At the HSE06@PBE level, cubic Na$_{2}$PtH$_{6}$ (Fm$\bar{3}$m, #225) shows a computed smallest direct gap of 5.351 eV.
At the WC level, Y2O3 (R-3c) shows a computed smallest direct gap of 4.567 eV. In the lab, Y2O3 (Ia-3) shows a band gap of 5.5 eV.
According to GLLB-SC, orthorhombic PbTiO$_{4}$ (Cmmm, #65) ((001) biaxial strain, ε = +2.4%) has a computed smallest direct gap of 2.362 eV.
According to GLLB-SC, tetragonal Pb$_{2}$HfZrO$_{6}$ (P4/mmm, #123) has a computed smallest direct gap of 4.677 eV.
At the rev-vdW-DF2 level, orthorhombic BN (Fmm2, #42) ((010) biaxial strain, ε = -0.75%) shows a computed smallest direct gap of 4.553 eV. When BN (hexagonal (h-BN), P63/mmc) is measured, the smallest direct gap is 6.4 eV (film, 300 K, photocurrent spectroscopy).
According to PBEsol, orthorhombic TiGeO$_{4}$ (Pnc2, #30) has a computed smallest direct gap of 2.726 eV.
According to HSE06@PBE, HgZn4S3Se2 (Cm) (+2% biaxial strain in the (0001) plane, other dimensions held) has a computed smallest direct gap of 1.092 eV.
At the LDA level, tetragonal K$_{2}$CdSiSe$_{4}$ (I$\bar{4}$, #82) (uniaxial ε_[110] = +1.5%, ε$_{⊥}$ = 0) shows a computed smallest direct gap of 1.724 eV.
At the PBEsol+D3(BJ) level, monoclinic ZnAl$_{6}$SnN$_{8}$ (Pm, #6) (-4.5% uniaxial deformation along [010]) shows a computed smallest direct gap of 1.960 eV.
At the r²SCAN level, orthorhombic B$_{2}$NP (Amm2, #38) shows a computed smallest direct gap of 1.394 eV.
According to GW (G₀W₀@PBE), trigonal LiBS$_{2}$ (P3m1, #156) (-2% uniaxial deformation along [0001]) has a computed smallest direct gap of 2.491 eV.
According to GLLB-SC, monoclinic ordered Mg$_{0.25}$Zn$_{0.75}$O (Pm, #6) ((010) biaxial strain, ε = +1.5%) has a computed smallest direct gap of 2.871 eV. In experiments on Mg0.25Zn0.75O (alloy, P63mc), the band gap is 3.83 eV (film, optical absorption).
According to PBE, monoclinic GaAl$_{2}$N$_{2}$Sb (P2$_{1}$, #4) has a computed smallest direct gap of 1.125 eV.
At the r²SCAN+rVV10 level, hexagonal ordered W$_{0.75}$Mo$_{0.25}$Te$_{2}$ (P$\bar{6}$m2, #187) ((0001) biaxial strain, ε = -3%) shows a computed smallest direct gap of 1.134 eV.
At the PBEsol level, rhombohedral NaNO$_{3}$ (R3m, #160) (with the lattice vectors of AgNO$_{3}$) shows a computed smallest direct gap of 2.540 eV.
According to r²SCAN+rVV10, trigonal Ge$_{2}$SbAsTe$_{5}$ (P3m1, #156) has a computed smallest direct gap of 0.164 eV.